First-principles data

fergusonite O4TaY (C2/c, No. 15)
functional: HSEsol
computed largest Eg near the Fermi energy: 5.659 eV
computed HOMO-LUMO energy gap ΔEHL: 5.659 eV
lab value: band gap 5.0 eV (transmittance)

Sn3Ge2S2Se8 (Cm), sheet, 1 layer
functional: rVV10
remark: doubtful: the gap is so narrow that the bands may be inverted
directional harmonic mean hole mass ⟨1/mh*⟩⁻¹: 0.417 mₑ